Q: What does DFT-r2SCAN give for monoclinic YAlGa6N8 [No. 12]?
A: The electron effective mass m* is 0.22 m₀.

Q: What does WC give for monoclinic CaPbHfTiO6 [No. 6] (12 GPa) (remark: doubtful: the cells may differ in a second way, such as a distortion that only some of them made, so their differences needn't come from the stated change)?
A: The calculated direct gap E_g,dir is 2.547 eV.

Q: What does GLLB-SC give for cubic Zr3N4 [No. 220]?
A: The calculated electronic band gap is 3.31 eV.
Experiment gives Zr3N4 (phase not stated) a band gap of 2.2 eV (approximate value).

Q: What does DFT-PBE give for rhombohedral ScIn2GaO6 [No. 146] (biaxially strained by -2.4% in the (0001) plane) (remark: without LO-TO splitting)?
A: The ω_max(Γ) is 626 cm⁻¹.

Task: estimate the DFT-PBEsol result for L10 FePd [No. 123].
Answer: theoretical density 10.23 g cm⁻³, mean distance to the closest neighbouring atom 2.644 Å, unit-cell edge length a 2.664 Å, unit cell dimension c 3.711 Å and average distance from the Pd site to its 12 nearest neighbors 2.651 Å
Measurements on it find a = 2.73, c = 3.73 Å (L1_0, small primitive tetragonal cell).

Task: estimate the DFT-PBEsol result for rock-salt PbSe [Fm-3m].
Answer: volume 28.3 Å³ per atom
In experiments on it, the volume is 28.67 Å³/atom (298 K, diffraction).

Q: What does PBE+D3(BJ) give for SnGe [Pmma] (+2.25% shear strain between [100] and [010]) (remark: doubtful)?
A: The density of states N(E) averaged over approximately E_F ± 0.2 eV is 0.100 states/eV per atom.

Q: What does SevenNet-l3i5 (machine-learned potential) give for Mg2GeSiO6 [R3]?
A: The enthalpy of formation is -2.40 eV atom⁻¹.

Task: estimate the DFT-PBEsol result for trigonal CrVBi2 [No. 164].
Answer: calculated electronic band gap 0.00 eV

Task: estimate the PET-OMAD-S (machine-learned potential) result for trigonal Mg2ZnPAs [No. 156].
Answer: lowest zone-center optical phonon frequency (negative if imaginary) 112.0 cm⁻¹

Q: What does PBE+U give for Cd2FePO6 [Cmc21]?
A: The volume is 13.0 Å³ per atom.

Task: estimate the GFN1-xTB (tight binding) result for monoclinic SnGe6Pb [No. 6].
Answer: VRH shear modulus G 23.91 GPa and Hill-averaged Young's modulus 63.39 GPa

Q: What does WC give for tetragonal ordered ZrGe0.5Si0.5O4 [No. 82]?
A: The volume is 10.2 Å³ per atom.

Task: estimate the DFT-PBEsol result for monoclinic TaNbO5 [No. 12] (ordered, space group C2/m, 100% unlike pairs) (remark: doubtful: it includes the strain energy of another functional's geometry).
Answer: energy difference ΔE with respect to the C2/m arrangement having 0% dissimilar-atom pairs 1.258 meV/atom

Task: estimate the vdW-DF-cx result for rhombohedral Al2NP [No. 160].
Answer: K_0 108 GPa

Task: estimate the SCAN result for PdAgAl4 [P4/mmm] (on the lattice of PdCuAl4).
Answer: density of states N(E) averaged over approximately E_F ± 0.2 eV 0.303 states/eV per atom

Task: estimate the DFT-PBE result for orthorhombic W5Mo [No. 65] ([100] axis strained uniaxially by -1%).
Answer: energy relative to the unstrained structure 1.871 meV/atom and longitudinal stress in uniaxial tension (+) or compression (−) -3.953 GPa

Task: estimate the DFT-PBEsol result for rhombohedral Hf2ZrNbO8 [No. 160].
Answer: volume 10.5 Å³ per atom

Q: What does GFN1-xTB (tight binding) give for TlGa3AlP5 [R3m]?
A: The volume is 23.9 Å³ per atom.

Task: estimate the MS2 result for tetragonal AlNbO4 [No. 115] (5 GPa) (remark: doubtful).
Answer: electron effective mass m* 0.71 m₀

Task: estimate the PBE+D3(BJ) result for trigonal GaSbCl [No. 164].
Answer: enthalpy of formation -0.19 eV atom⁻¹

Task: estimate the DFT-r2SCAN result for L12 PdCu3 [Pm-3m] (+2% biaxial strain in the (111) plane, other dimensions held).
Answer: density of states N(E) averaged over approximately E_F ± 0.2 eV 0.343 states/eV per atom, mean Fermi speed 6.900 10⁵ m/s, energy relative to the unstrained structure 11.42 meV/atom and average in-plane normal stress (+ tensile, − compressive) 6.872 GPa

Task: estimate the MACE-MPA-0 (machine-learned potential) result for hexagonal Cu3Sn [No. 194] (ε = +3% along [1-100], all other strain components zero).
Answer: lowest zone-center optical phonon frequency (negative if imaginary) 71.13 cm⁻¹

Q: What does rev-vdW-DF2 give for hexagonal MoReSe4 [No. 187] (6 GPa)?
A: The unit-cell edge length a is 3.215 Å, the unit cell dimension c is 12.33 Å, the theoretical density is 8.999 g cm⁻³, the mean distance to the closest neighbouring atom is 2.520 Å, the min. Se–1NN distance is 2.515 Å and the distance from selenium to the furthest atom in its first coordination sphere is 2.524 Å.